Calculated properties

Crystal & Space group & System & experiment & Theory & Remark & Result \\
\hline
CdBeGeS₃O & P1, triclinic & ε_biax = -1% in the (010) plane & - & LDA & - & calculated bandgap 1.6 eV \\
AuSn2 & Fm-3m & - & AuSn2 (Pbca): formation enthalpy -42.61 kJ/mol (solution calorimetry) & GGA-PBEsol & - & ΔHf -0.1 eV per atom \\
Ge₃C & R3m, rhombohedral & under uniaxial strain of -0.75% in the [112̄0] direction & - & PET-OMat-S (machine-learned potential) & - & strain energy 0.318 meV per atom; stress along the uniaxial loading direction (positive for tension) -0.785 GPa \\
lithium aluminum disulfide (LiAlS₂) & R3̄m, rhombohedral & keeping the LiRhS₂ lattice & - & HSE & - & calculated lowest direct bandgap 3.970 eV \\
In₂Ir₂La & I4/mmm, tetragonal & - & - & vdW-DF & doubtful: it includes the strain energy of another functional's geometry & ΔHf -0.2 eV per atom \\
Ga4NP3 & P3m1 & - & - & vdW-DF3-opt2 & - & ΔHf -0.3 eV per atom \\
NiV₂ & Fmmm, orthorhombic & - & - & HSE & - & polycrystalline transverse sound velocity 3.010 km/s; Debye temperature (elastic) 440.8 K \\
InAuYLi & F4̄3m, cubic & - & - & HSE & - & calculated bandgap 0.2 eV \\